First-principles data

- tetragonal AgSr$_{2}$CBr [P4/mmm, tetragonal]: DFT (PBEsol) (remark: doubtful: it includes the strain energy of another functional's geometry) formation energy -0.42 eV per atom
- As2Te3, sheet: DFT (PBEsol) length of lattice vector a 3.981 Å, cell parameter along the b axis 9.961 Å, mean NN distance 2.714 Å, vertical distance between the top and bottom atoms 5.987 Å, smallest first-neighbour distance of arsenic 2.636 Å, longest As–neighbour distance in the first coordination sphere 2.925 Å
- PdNi3Si8 [Cmmm]: DFT (LDA) average DOS within approximately ±0.4 eV of the Fermi level 0.298 states/eV per atom
- orthorhombic Ga$_{2}$AlP$_{3}$ [C222$_{1}$, orthorhombic]: GFN1-xTB (tight binding) cell volume per atom 22.1 Å^3/atom
- cubic triiron silicide [Pm$\bar{3}$n, cubic]: DFT (PBE) calculated band gap 0.00 eV; vs observed: Fe3Si (Fm-3m): band gap = 0 eV (metallic, no gap)
- cubic platinum [Fm$\bar{3}$m, cubic]: GFN1-xTB (tight binding) elastic constant C$_{11}$ 198.0 GPa, elastic constant C$_{12}$ 188.0 GPa, elastic constant C$_{44}$ -15.83 GPa; vs observed: C11 = 347 GPa (fcc), C12 = 250.7 GPa (fcc, 298 K), C44 = 76.5 GPa (fcc)
- VO2 [I4/m], at 15 GPa: DFT (PBE) length of lattice vector a 9.598 Å, unit cell dimension c 2.793 Å, D$_{calc}$ 4.283 g/cm³, mean NN distance 1.810 Å, smallest first-neighbour distance of oxygen 1.783 Å, longest O–neighbour distance in the first coordination sphere 2.038 Å; vs observed: VO2 (P21/c) at ambient pressure: density = 4.65 g/cm³ (specific gravity); VO2 (VO2 (A_H), I4/m) at ambient pressure: a = 8.476, c = 3.824 Å
- RbTaO3 [Amm2], on the lattice of KTaO3: DFT (PBE) (remark: without LO-TO splitting) highest optical phonon frequency at Γ 507 cm⁻¹
- monoclinic tungsten dioxide [P2$_{1}$/c, monoclinic]: DFT (PBE) mean bond length between the W site and its 7 nearest neighbours 2.091 Å
- trigonal MgCdZnO$_{3}$ [P3m1, trigonal], [1$\bar{1}$00] axis strained uniaxially by -1.5%: GLLB-SC m$_{e}$* 0.26 m_0
- monoclinic HfTaSi$_{2}$O$_{8}$ [C2/m, monoclinic], (100) in-plane biaxial strain of -2.25%: r2SCAN+D3(BJ) longest Ta–neighbour distance in the first coordination sphere 2.025 Å, lattice strain Δd/d$_{0}$ of the (100) planes 2.554 %
- orthorhombic HfZrN [Cmmm, orthorhombic]: SevenNet-l3i5 (machine-learned potential) VRH shear modulus G 56.15 GPa, isotropic Young's modulus in the Voigt–Reuss–Hill (VRH) scheme 151.9 GPa
- TmCo3Ag2 [P6/mmm, hexagonal]: PET-OMat-S (machine-learned potential) cell volume per atom 16.1 Å^3/atom
- NaFeO2 [C2/m]: SCAN maximum local spin moment 4.084 μB; vs observed: NaFeO2 (β, Pna21): ordered moment = 4.2 μB (for Fe, 290 K)
- hexagonal Mo$_{2}$SSe$_{3}$ [P$\bar{6}$m2, hexagonal], (0001) in-plane biaxial strain of -1%: DFT (PBEsol) m$_{e}$* 0.60 m_0
- cubic SnSiO$_{4}$ [F$\bar{4}$3m, cubic]: HSE06@PBE calculated E$_{g}$^dir 4.696 eV
- FeNbO4 [Cmmm], +2% biaxial strain in the (001) plane: DFT (PBEsol) (remark: not the ground state) cell volume per atom 11.4 Å^3/atom; vs observed: unstrained FeNbO4 (P2/c): volume = 10.82 Å³/atom (diffraction)
- hexagonal CsSr$_{2}$AsCl$_{2}$ [P$\bar{6}$m2, hexagonal], +0.75% shear deformation between [0001] and [1$\bar{1}$00]: HSE06@PBE calculated band gap 1.17 eV
- trigonal PbSi$_{3}$C$_{3}$Sn [P3m1, trigonal], (0001) in-plane biaxial strain of -0.8%: r2SCAN+rVV10 length of lattice vector a 3.096 Å, unit cell dimension c 14.32 Å, D$_{calc}$ 6.234 g/cm³, mean NN distance 2.043 Å, smallest first-neighbour distance of carbon 1.882 Å, longest C–neighbour distance in the first coordination sphere 1.908 Å
- hexagonal TiRuPb [P$\bar{6}$2m, hexagonal], 2 GPa: PW91 average DOS within approximately ±0.2 eV of the Fermi level 0.652 states/eV per atom
- monoclinic Sb$_{2}$Ga$_{2}$PAs$_{3}$ [Cm, monoclinic]: DFT (PBE) (remark: doubtful) average DOS within approximately ±0.2 eV of the Fermi level 0.095 states/eV per atom
- Ga2AlN3 [Immm], +0.5% uniaxial strain along [001]: r2SCAN+D3(BJ) calculated band gap 1.89 eV; vs observed: Ga2AlN3 (alloy, P63mc): band gap = 4.09 eV (film, photoluminescence peak)
- cubic Ni$_{2}$CuSn [F$\bar{4}$3m, cubic], 4 GPa: PET-OMat-S (machine-learned potential) cell volume per atom 13.0 Å^3/atom; vs observed: Ni2CuSn (Fm-3m) at ambient pressure: volume = 13.05 Å³/atom (diffraction)
- monoclinic Ta$_{8}$CN$_{7}$ [Pm, monoclinic]: PET-MAD-S 1.6 (machine-learned potential) cell volume per atom 13.1 Å^3/atom
- hexagonal tungsten disulfide [P6$_{3}$/mmc, hexagonal], (0001) in-plane biaxial strain of +0.8%: GFN1-xTB (tight binding) cell volume per atom 17.3 Å^3/atom; vs observed: unstrained WS2 (P63/mmc): volume = 17.68 Å³/atom (diffraction)
- PtNiSi2 [Pmn21]: DFT (PBEsol) longest Ni–neighbour distance in the first coordination sphere 2.790 Å
- Pb2HfSnO6 [P4mm]: HSE03 calculated band gap 3.34 eV
- trigonal MoPtS$_{4}$ [P$\bar{3}$m1, trigonal]: DFT (PBE) (remark: doubtful: it includes the strain energy of another functional's geometry) formation energy -0.28 eV per atom
- lead selenide, nanosheet, +2% in-plane biaxial strain: DFT (LDA) hole effective mass m$_{h}$* harmonically averaged over directions 0.120 m_0, strain energy 9.673 meV per atom, mean normal membrane stress (tension positive) 1.604 N/m
- Mn3AlC [Pm-3m]: DFT (LDA) net magnetization 1.30 μB per atom; vs observed: net moment = 0.72 μB/atom (extrapolated to 0 K, from the saturation magnetisation, on an induction-melted alloy)
- polar orthorhombic zirconia: hybrid DFT (HSE06) calculated E$_{g}$^dir 5.684 eV; vs observed: ZrO2 (monoclinic, P21/c): smallest direct gap = 5.3 eV (electron energy loss spectroscopy)
- zinc-blende GaAs [F-43m], -2.4% biaxial strain in the (001) plane, other dimensions held: DFT (PBE) lowest Γ-point phonon frequency excluding acoustic modes (imaginary reported as negative) 267.5 cm⁻¹